First-principles data

BaSr2Hg4 (space group Immm), -4.5% biaxial strain in the (001) plane / HSE / volume per atom: 32.4 A^3/atom
V$_{2}$MgO$_{5}$ (space group #63) / PET-OMat-S (machine-learned potential) / volume per atom: 13.3 A^3/atom
TaP (space group I41md), +1% uniaxial strain along [001] / LDA / volume per atom: 15.3 A^3/atom
Mn$_{4}$NbZr (space group #216), parallel spins / GAM (remark: doubtful) / volume per atom: 14.4 A^3/atom
Co$_{4}$TiZrSc$_{2}$ (space group #123) / r²SCAN (remark: doubtful) / volume per atom: 15.2 A^3/atom
PdGe (palladium monogermanide) (space group #216) / optB88-vdW / volume per atom: 22.8 A^3/atom; vs observed: PdGe (Pnma): volume = 15.75 Å³/atom (diffraction)
Ga$_{2}$AlN$_{3}$ (space group #36) / GGA-PBEsol / volume per atom: 11.1 A^3/atom
C$_{10}$H$_{10}$Cl$_{2}$CdN$_{6}$O$_{2}$ (space group #2) / r²SCAN+D3(BJ)-ATM / volume per atom: 10.7 A^3/atom
ordered Cd$_{0.75}$Hg$_{0.25}$S (space group #160) / AM05 / volume per atom: 24.9 A^3/atom
Mo$_{3}$TaS$_{7}$Se (space group #156) / HSE06+D3(BJ) / volume per atom: 17.3 A^3/atom
ordered Zr$_{0.75}$Ti$_{0.25}$S$_{2}$ (space group #215) / MACE-MPA-0 (machine-learned potential) / volume per atom: 20.4 A^3/atom
H$_{6}$InGaN$_{2}$F$_{6}$ (space group #8) / GGA-PBEsol / volume per atom: 9.9 A^3/atom
SrCaSTe (space group #160) / r²SCAN / volume per atom: 29.9 A^3/atom
Lu3Ru2Al (space group P4/mmm), -3.6% biaxial strain in the (001) plane / PET-OMAD-S (machine-learned potential) / volume per atom: 18.5 A^3/atom
Cr$_{2}$Ti$_{2}$HfN$_{5}$ (space group #160), +0.8% equibiaxial strain in (0001) / PET-OMat-S (machine-learned potential) / volume per atom: 9.8 A^3/atom
CdPb$_{2}$SeO$_{6}$ (space group #225) / BEEF-vdW / volume per atom: 13.7 A^3/atom
Ta$_{2}$PbBaSe$_{6}$ (space group #123) / vdW-DF3-opt1 / volume per atom: 25.5 A^3/atom
IrFe$_{4}$Ti (space group #216), parallel spins / TM / volume per atom: 12.1 A^3/atom
Y2NiPdAs2 (space group Pmc21), +1.6% uniaxial strain along [010] / r²SCAN / volume per atom: 19.2 A^3/atom
NiRhCu3 (space group Imm2) / r²SCAN / volume per atom: 11.8 A^3/atom
Ga$_{6}$InN$_{4}$Sb$_{3}$ (space group #8) / r²SCAN / volume per atom: 18.3 A^3/atom
AlAu$_{5}$ (space group #123), -0.8% equibiaxial strain in (001) / r²SCAN / volume per atom: 17.1 A^3/atom
SnCuHf (space group #186) / PET-OMat-S (machine-learned potential) / volume per atom: 18.7 A^3/atom
InVO$_{4}$ (indium vanadate) (space group #63), +3% equibiaxial strain in (001) / PET-MAD-S 1.6 (machine-learned potential) / volume per atom: 14.1 A^3/atom; vs observed: unstrained InVO4 (Cmcm): volume = 13.53 Å³/atom (diffraction)